Simulation summary

HSE06+D3 gives Ag2 Ge1 Se1 Te2 (space group Cmc2₁) a calculated band gap of 0.74 eV.
r2SCAN meta-GGA predicts that LiPdBi (space group F-43m) has a rigidity modulus of 15 GPa and a Young modulus of 42 GPa.
r2SCAN meta-GGA gives Nb3 Ni1 Si3 (space group C2/m) a bulk modulus of 208 GPa.
r2SCAN+rVV10 predicts that the (010) surface of Cu2MgSiSe4 (space group Pmn21) has a semi-local DFT electron affinity (EA) of 3.70 eV and a semilocal ionization energy of 5.06 eV.
r2SCAN meta-GGA gives Mo1 O3 Y1 (space group Pnma) a Wulff shape elongation of 1.02, an ECS flatness of 1.02, a Wulff area ratio A_{hkl}/A_total for the dominant form of 45 %, an area-averaged γ of the equilibrium crystal shape (ECS) of 1.63 J/m^2, a formation energy of a 5 nm nanoparticle of -2.652 eV atom⁻¹ and an equilibrium crystal shape (ECS) sphericity Ψ of 0.952.
r2SCAN meta-GGA predicts that a (001) slab of Cd2 Cu1 In1 S4 (space group Cm) has a surface energy σ of 0.39 J/m^2.
r2SCAN meta-GGA gives rock-salt niobium carbide (space group Fm3̄m) a Wulff shape elongation of 1, an ECS flatness of 1, a Wulff area ratio A_{hkl}/A_total for the dominant form of 100 %, an area-averaged γ of the equilibrium crystal shape (ECS) of 1.54 J/m^2 and a formation energy of a 5 nm nanoparticle of -0.475 eV atom⁻¹. In experiments on it, the mean surface energy is 2.35 J/m².
r2SCAN meta-GGA predicts that a (130) slab of Fe5 Na3 O9 (space group C2/c) has a surface energy σ of 0.84 J/m^2.
r2SCAN meta-GGA predicts that a (101̄2) slab of C1 Nb1 Ti1 (space group P3m1) has a surface energy σ of 2.22 J/m^2.
r2SCAN meta-GGA predicts that a (201) slab of Al1 Au5 Cu2 (space group Pbam) has an electron work function of 5.03 eV.
DFT (PBEsol) gives a (112) slab of Ca5 Ni2 Sb1 (space group I4/mcm) (no spin) a surface energy σ of 0.68 J/m^2.
r2SCAN meta-GGA predicts that Ba1 La2 O5 Zn1 (space group Pnma) has a volume per atom of 15.8 Å3/atom. Experiment gives Ba1 La2 O5 Zn1 (I4/mcm) a volume of 15.38 Å³/atom (diffraction).
r2SCAN meta-GGA gives a (310) slab of Ga2 Ge3 Sc3 (space group I4cm) an electron work function of 4.21 eV.
r2SCAN meta-GGA gives C2 O6 Sr1 Zn1 (space group R3̄) a ρ of 3.92 g/cm³, a formation energy ΔEcp relative to the most competing phases of 23 meV per atom and a cohesive energy of 5.55 eV atom⁻¹.
r2SCAN meta-GGA predicts that Bi1 Ga8 Pd16 Zr7 (space group Fm3̄m) has a ρ of 9.63 g/cm³, a cohesive energy of 4.75 eV atom⁻¹ and a total DOS at the Fermi energy of 0.65 per eV per atom.
r2SCAN+rVV10 gives beta-Sn (space group I41/amd) a ΔHf of 0.07 eV atom⁻¹. In the lab, Sn (grey tin, Fd-3m) shows a formation enthalpy of -2.09 kJ/mol (298 K, relative to white tin).